Simulation summary

Q: What does r²SCAN give for Al$_{3}$PSb$_{2}$ (Imm2, orthorhombic) (+4.5% (001) biaxial strain, out-of-plane dimension fixed)?
A: The calculated lowest direct band-gap energy E$_{dir}$ is 1.210 eV.

Q: What does LDA give for Mg3N2 (R-3c)?
A: The calculated lowest direct band-gap energy E$_{dir}$ is 1.377 eV.
Measurements on Mg3N2 (anti-bixbyite, Ia-3) find a band gap of 2.8 eV.

Q: What does HSE06 give for Ba$_{3}$InO$_{4}$F (I4/mcm, tetragonal)?
A: The calculated lowest direct band-gap energy E$_{dir}$ is 4.778 eV.

Q: What does MGGAC give for SrGa$_{4}$O$_{7}$ (C2/c, monoclinic)?
A: The calculated lowest direct band-gap energy E$_{dir}$ is 3.526 eV.

Task: estimate the MN12-SX result for ordered Ga$_{0.25}$Al$_{0.75}$P$_{0.75}$Sb$_{0.25}$ (Cm, monoclinic) (under an applied pressure of 1 GPa).
Answer: calculated lowest direct band-gap energy E$_{dir}$ 1.049 eV

Q: What does r²SCAN give for Na6OTe2 (P-3m1)?
A: The calculated lowest direct band-gap energy E$_{dir}$ is 2.067 eV.

Task: estimate the HSE06 result for ordered In$_{0.5}$Ga$_{0.5}$P$_{0.25}$As$_{0.75}$ (P3m1, trigonal).
Answer: calculated lowest direct band-gap energy E$_{dir}$ 0.557 eV

Task: estimate the HLE17 result for rock-salt sodium fluoride (+3% (111) biaxial strain, out-of-plane dimension fixed).
Answer: calculated lowest direct band-gap energy E$_{dir}$ 8.120 eV
In the lab, unstrained NaF (NaCl structure, Fm-3m) shows a band gap of 12.0 eV (approximate value).

Q: What does HSE06+D3(BJ) give for rhombohedral moly disulfide?
A: The calculated lowest direct band-gap energy E$_{dir}$ is 2.195 eV.

Task: estimate the PBEsol result for ordered AlAs$_{0.75}$Sb$_{0.25}$ (Pmm2, orthorhombic) ((001) plane strained biaxially by -0.5%).
Answer: calculated lowest direct band-gap energy E$_{dir}$ 0.768 eV

Task: estimate the HISS result for ordered Al$_{0.75}$Ga$_{0.25}$P$_{0.5}$As$_{0.5}$ (Amm2, orthorhombic) (uniaxial strain ∥ [100]: +1.6%, transverse dimensions constant).
Answer: calculated lowest direct band-gap energy E$_{dir}$ 2.346 eV

Task: estimate the TASK result for BeZnTe$_{2}$ (I$\bar{4}$2d, tetragonal).
Answer: calculated lowest direct band-gap energy E$_{dir}$ 3.135 eV

Task: estimate the HSE06+D3 result for Li$_{2}$HfBr$_{6}$ (P$\bar{3}$1m, trigonal).
Answer: calculated lowest direct band-gap energy E$_{dir}$ 4.578 eV

Task: estimate the HSE06 result for ordered Al$_{0.5}$In$_{0.5}$P (Pmn2$_{1}$, orthorhombic).
Answer: calculated lowest direct band-gap energy E$_{dir}$ 2.295 eV
When Al0.5In0.5P (alloy, F-43m) is measured, the smallest direct gap is 2.69 eV (film, 5 K).

Task: estimate the r²SCAN result for SrHfP$_{2}$O$_{8}$ (P$\bar{3}$m1, trigonal).
Answer: calculated lowest direct band-gap energy E$_{dir}$ 4.988 eV

Q: What does DD-r2SCANH give for GeSi$_{5}$C$_{6}$ (R3, rhombohedral)?
A: The calculated lowest direct band-gap energy E$_{dir}$ is 3.904 eV.